We ran HSE06 on a neutral Te-on-S antisite (Te_{S}) in a sheet of Hf3S3Se2Te (36-atom cell) (remark: doubtful) and found that its CBM depth below vacuum is 4.80 eV. We ran HSE06 on a Sb-on-As substitution (Sb_{As}) (site 1 of 3) in ordered MoAs0.75P0.25 (space group Pm) (1 in 12) and found that its DOS near E_F (about ±0.4 eV) is 0.411 states/eV per atom. We ran HSE06 on InGa4BP6 (space group Cm) and found that its mean atomic volume is 19.6 Å3/atom. We ran r2SCAN on the (100) face of BaCaCdAs2 (space group Cmc21) (4.4 Å film) and found that its surface energy is 0.76 J/m². We ran r2SCAN+SOC on Pb substituting for Hf in Hf6Zr2N (space group Fm-3m) (1 in 24) (remark: doubtful: it includes the strain energy of another functional's geometry) and found that its substitution energy is 0.40 eV. We ran LDA on YScFe2CGe2 (space group Cm) and found that its DOS near E_F (about ±0.4 eV) is 0.561 states/eV per atom. When a Zr-on-Ta substitution (Zr_{Ta}) in TaMoN (space group P4/nmm) (1 in 8) is calculated with LDA, the DOS near E_F (about ±0.4 eV) is 0.281 states/eV per atom. When Re substituting for Fe in rhombohedral BiFeO3 (space group R3c) (1 in 8) is calculated with PBEsol (remark: doubtful: the moment doesn't fit the electron count, so bands are partly filled on this k-mesh), the total magnetization of the cell is 2.275 μB and the maximum atom-resolved spin moment is 3.484 μB. When the (110) surface of Fe3Al5 (space group P4/mmm) (10.4 Å film) is calculated with PBEsol, the surface energy is 2.07 J/m². When a Mg-on-Bi substitution (Mg_{Bi}) in BaAu2Bi4 (space group P42/mnm) (6.25% Mg) is calculated with r2SCAN, the DOS near E_F (about ±0.4 eV) is 0.385 states/eV per atom. We ran HSE06 on the (100) face of Ca4BiTe2Br (space group I4/mmm) (6.3 Å film) and found that its average distance from each atom to its closest neighbor is 3.121 Å, its slab thickness d between the centres of the outermost atoms is 4.052 Å and its min. internuclear distance is 3.077 Å. We ran PET-OMAD-S (machine-learned potential) on a neutral Se-on-Te antisite (Se_{Te}) in ordered YTe0.5Se0.5 (space group P4mm) (32-atom cell, from the pure elements) (remark: doubtful) and found that its formation energy E_f is -1.07 eV. We ran BEEF-vdW on Au substituting for Fe in L12 Fe3Pt (space group Pm-3m) (1 in 24) and found that its DOS near E_F (about ±0.4 eV) is 1.078 states/eV per atom, its spin polarization ratio near the Fermi energy is -46.14 % and its maximum atom-resolved spin moment is 2.734 μB. We ran AM05 on a neutral vanadium-on-Cu antisite in VAu6Cu (space group Pmmm) (32-atom cell) and found that its DOS near E_F (about ±0.4 eV) is 0.830 states/eV per atom, its spin polarization ratio near the Fermi energy is 10.90 %, its total magnetization of the cell is 3.353 μB and its maximum atom-resolved spin moment is 2.541 μB. When the (010) face of Na6CdGe2 (space group C2/m) (7.8 Å film) is calculated with r2SCAN, the electron work function is 3.08 eV. We ran MACE-MPA-0 (machine-learned potential) on ThPbBr6 (space group P-31c) and found that its mean atomic volume is 39.2 Å3/atom. We ran SevenNet-l3i5 (machine-learned potential) on Co2ZnSi (space group P4/mmm) and found that its mean atomic volume is 11.5 Å3/atom. When the (11-20) face of BaZrPd2Sb2 (space group P-3m1) (9.1 Å film) is calculated with WC (remark: doubtful: it includes the strain energy of another functional's geometry), the surface energy is 1.03 J/m². When the (010) face of Ru3CoNi2 (space group Cm) (3.9 Å film) is calculated with PBEsol, the net magnetization is 0.44 μB/atom. We ran HISS on the (110) face of CaAgGe2 (space group Pnma) (9.2 Å film) (remark: doubtful) and found that its DOS near E_F (about ±0.2 eV) is 0.242 states/eV per atom. When AlCl3 (space group R-3) is calculated with HSE06+D3, the mean atomic volume is 23.1 Å3/atom. Experimentally, AlCl3 (C2/m) has a volume of 22.09 Å³/atom (diffraction). We ran MS2 on a Li-on-Sc substitution (Li_{Sc}) in rock-salt scandium monosulfide (space group Fm-3m) (25% Li) and found that its DOS near E_F (about ±0.4 eV) is 0.263 states/eV per atom. We ran PBEsol on the (100) face of BaCuPS4 (space group I-4) (13.5 Å film) and found that its ionization potential is 4.92 eV. When BaAl4SeS6 (space group P1) (far pair) is calculated with DD-RSH-CAM, the calculated maximum bandgap in the neighbourhood of the Fermi energy is 4.696 eV and the calculated energy of the lowest unoccupied state relative to the highest occupied state is 4.696 eV.